Calculated properties

* Pb5Zr3Ti2O15 [Cm], -1% uniaxial strain along [100]: PET-OMAD-S (machine-learned potential) volume 13.6 A^3/atom
* corundum-type Ga₂O₃, +1.2% uniaxial strain along [0001]: GGA-PBE volume 10.2 A^3/atom; vs experimental value: unstrained Ga2O3 (C2/m): volume 10.44 Å³/atom (273 K, diffraction)
* orthorhombic AuCoPO₄ [Cmcm, No. 63]: PBE+U volume 11.8 A^3/atom
* Al2NP [P-4m2]: revPBE volume 15.3 A^3/atom
* Os2FeSn [Fm-3m]: LDA volume 14.3 A^3/atom
* MgZnO2 [P3m1]: LDA volume 11.4 A^3/atom
* monoclinic NbW₂MoS₅Te₃ [Pm, No. 6], -1% biaxial strain in the (001) plane: LDA volume 19.8 A^3/atom
* monoclinic InGaAl₈As₁₀ [Cm, No. 8], +1% biaxial strain in the (100) plane: PET-OMat-S (machine-learned potential) volume 24.5 A^3/atom
* YCrGe3 [P63/mmc]: WC volume 17.5 A^3/atom
* orthorhombic Pb₂TiRuO₆ [Pmm2, No. 25], -0.8% biaxial strain in the (001) plane: MACE-MPA-0 (machine-learned potential) volume 12.7 A^3/atom
* monoclinic Ta₃NiSi₄ [Pm, No. 6]: r²SCAN volume 14.5 A^3/atom
* Hf6C5 [C2/m]: PET-OMAD-S (machine-learned potential) volume 13.4 A^3/atom
* trigonal TiSiC₂ [P3m1, No. 156], at 9 GPa: GGA-PBE volume 11.3 A^3/atom
* hexagonal BiBr₃ [P6₃22, No. 182]: rev-vdW-DF2 volume 34.0 A^3/atom; vs experimental value: BiBr3 (C2/m): volume 36.37 Å³/atom (diffraction)
* W2Mo2Se7Te [P3m1]: rev-vdW-DF2 volume 21.1 A^3/atom
* orthorhombic ordered Ti₀.₅Zr₀.₅Si [Pmc2₁, No. 26]: MACE-MPA-0 (machine-learned potential) volume 16.4 A^3/atom
* B2 LuAu [Pm-3m], +1% biaxial strain in the (001) plane: WC volume 21.2 A^3/atom; vs experimental value: unstrained LuAu (Pm-3m): volume 21.35 Å³/atom (diffraction)
* PtPdSi2 [Pmn21], +1% biaxial strain in the (010) plane: GGA-PBEsol volume 14.9 A^3/atom
* ZnSe [P6422]: GGA-PBEsol volume 20.2 A^3/atom; vs experimental value: ZnSe (F-43m): volume 22.55 Å³/atom (diffraction)
* trigonal ordered Si₀.₅Ge₀.₅ [P3m1, No. 156], +2% biaxial strain in the (10-10) plane: PET-MAD-S 1.6 (machine-learned potential) volume 22.1 A^3/atom
* Au4PbSnP4 [Amm2]: GGA-PBE volume 21.4 A^3/atom
* tetragonal ordered Cd₀.₂Zn₀.₈Se [I-4m2, No. 119]: PET-OMat-S (machine-learned potential) volume 24.8 A^3/atom
* Ta2O5 [Pmm2]: SevenNet-0 (machine-learned potential) (remark: doubtful) volume 12.8 A^3/atom; vs experimental value: Ta2O5 (Pmmm): volume 12.73 Å³/atom (diffraction)
* rhombohedral PdFe [R-3m, No. 166]: EAM (force field) volume 13.3 A^3/atom